Calculated properties

compound; symmetry; system; measured; theory; calculated smallest direct gap [eV]
ZrSnPtS6; P3m1, No. 156; -; -; DD-r2SCANH; 2.080
KMgCuS2; P2/c; +1.5% shear strain between [001] and [010]; -; HSE06 hybrid DFT; 3.704
MgGeSb2O8; C2/m, No. 12; -; -; HSE06 hybrid DFT; 2.528
hexagonal cadmium sulfide; -; uniaxial strain ∥ [1-100]: +0.5%; unstrained CdS (P63mc): band gap = 2.42 eV; EV93; 1.871